Calculated properties

At the GGA-PBEsol level, BaCaTi2O6 (space group Imm2) shows a lattice parameter a of 5.559 Å, a b lattice parameter of 7.802 Å, a c-axis length of 5.648 Å, a calculated density of 5.005 g cm⁻³ and a mean nearest-neighbour (NN) spacing of 2.020 Å.

At the SevenNet-0 (machine-learned potential) level, Li6ZnCl8 (space group Fm-3m) shows a lowest Γ-point phonon frequency excluding acoustic modes (imaginary reported as negative) of 101.1 cm⁻¹.

According to EAM (force field), A15 AlMo3 has a lowest Γ-point phonon frequency excluding acoustic modes (imaginary reported as negative) of 158.2 cm⁻¹.

According to PBE+D3(BJ), In2Sb2S3Te3 (space group Cm) has a formation enthalpy of -0.32 eV atom⁻¹.

According to revTPSS, L12 Ni3Fe (space group Pm-3m) has a mean atomic volume of 10.6 Å³/atom. Experimentally, it has a volume of 11.14 Å³/atom (diffraction).

According to GGA-PBE, Cd2CaAs2 (space group P-3m1) (-1.5% (0001) biaxial strain) has a mean atomic volume of 24.3 Å³/atom. In the lab, unstrained Cd2CaAs2 (P-3m1) shows a volume of 23.99 Å³/atom (diffraction).

According to CHGNet 0.3.0 (machine-learned potential), FeGe2 (space group Fmmm) (+1% (110) biaxial strain) has an E_strained − E_unstrained of 0.729 meV/atom and an average in-plane normal stress (+ tensile, − compressive) of 0.701 GPa.

At the rev-vdW-DF2 level, SnHfS4 (space group P3m1) (sheared by +1.5% between the [1-100] and [11-20] axes) shows a hole effective mass (harmonic mean over directions) of 0.847 m_e, an E_strained − E_unstrained of 0.812 meV/atom and a shear stress of 0.774 GPa.

At the AM05 level, AlNbHfC (space group P-3m1) (P-3m1 configuration, 17% heteroatomic pairs) (remark: doubtful: it includes the strain energy of another functional's geometry) shows a formation enthalpy of -0.64 eV atom⁻¹.

At the PET-OMat-S (machine-learned potential) level, Mo2C (space group Pbcn) shows a formation enthalpy of -0.18 eV atom⁻¹. When it is measured, the formation enthalpy is -52.3 kJ/mol (orthorhombic, 298 K).

At the GFN1-xTB (tight binding) level, ordered Mo0.5W0.5S2 (space group P-6m2) (-0.5% (0001) biaxial strain) (remark: doubtful: it relaxed to a cell whose proportions differ from the given one's by over 8%) shows an E_strained − E_unstrained of 0.584 meV/atom and an average in-plane normal stress (+ tensile, − compressive) of -1.091 GPa.

According to PET-OMat-S+D3(BJ) (machine-learned potential), ZrSSe (space group P3m1) has a Voigt–Reuss–Hill shear modulus of 27.09 GPa, a Young's modulus (Voigt–Reuss–Hill average) of 66.41 GPa, a single-crystal elastic constant C11 of 122.0 GPa, a single-crystal elastic constant C12 of 29.66 GPa, a single-crystal elastic constant C13 of 13.06 GPa and a single-crystal elastic constant C33 of 48.86 GPa.

According to rev-vdW-DF2, MoVS4 (space group P-6m2) (+1% biaxial strain in the (0001) plane) has a lattice parameter a of 3.196 Å, a c-axis length of 12.02 Å, a calculated density of 4.296 g cm⁻³, a mean nearest-neighbour (NN) spacing of 2.388 Å, a d_min(V–first shell) of 2.361 Å and a maximum first-shell bond length around vanadium of 2.361 Å.

According to GGA-PBEsol, In2AlAs2Sb (space group P3m1) (at 2 GPa) has a volume change of -3.379 %.

At the GGA-PBEsol level, Sc4GaN5 (space group C2/m) shows a shear sound speed (polycrystalline) of 5.340 km/s and a Debye temperature (elastic) of 795.8 K.

At the r2SCAN meta-GGA level, NiRhCo2P2 (space group P-62m) (+2% strain along [0001], no Poisson relaxation) (remark: doubtful) shows an electronic DOS in a window of about ±0.4 eV centered on the Fermi energy of 0.599 states/eV per atom and a spin polarisation in the vicinity of the Fermi level of -53.95 %.

According to GGA-PBEsol, ordered Sn0.25Si0.75O2 (space group P3) has a calculated density of 2.607 g cm⁻³, a mean nearest-neighbour (NN) spacing of 1.651 Å, a lattice parameter a of 5.185 Å, a c-axis length of 9.054 Å and a ⟨dNN⟩ (Sn site, 4-fold coordination) of 1.925 Å.

At the optB88-vdW level, SrSn2Sb2 (space group P-3m1) shows an electronic DOS in a window of about ±0.2 eV centered on the Fermi energy of 0.461 states/eV per atom.

At the r2SCAN+D3(BJ) level, SnCdO2 (space group P4mm) (under an applied pressure of 0.5 GPa) (remark: without LO-TO splitting) shows an ω_max(Γ) of 502 cm⁻¹.

According to GGA-PBE, Sb3AlAs4 (space group Pmm2) has a calculated density of 5.698 g cm⁻³, a mean nearest-neighbour (NN) spacing of 2.650 Å, a lattice parameter a of 4.057 Å, a b lattice parameter of 11.29 Å, a c-axis length of 4.403 Å and a ⟨dNN⟩ (Sb site, 4-fold coordination) of 2.828 Å.

According to PET-OMat-S (machine-learned potential), CoFeB2 (space group Imma) has a mean atomic volume of 7.9 Å³/atom.

At the vdW-DF-C09 level, Mn7VC2 (space group P4/mmm) (remark: doubtful) shows a net spin moment of 0.00 Bohr magnetons per atom.

According to GGA-PBE, a sheet of ZrSnSe4 (-1.5% biaxial strain in its plane) has an E_strained − E_unstrained of 4.441 meV/atom and an average in-plane stress σ2D (+ tensile, − compressive) of -1.122 N/m.

According to GGA-PBEsol, Zr3O (space group P6322) has a mean atomic volume of 17.4 Å³/atom. Experiment gives Zr3O (R-3c) a volume of 17.83 Å³/atom (diffraction).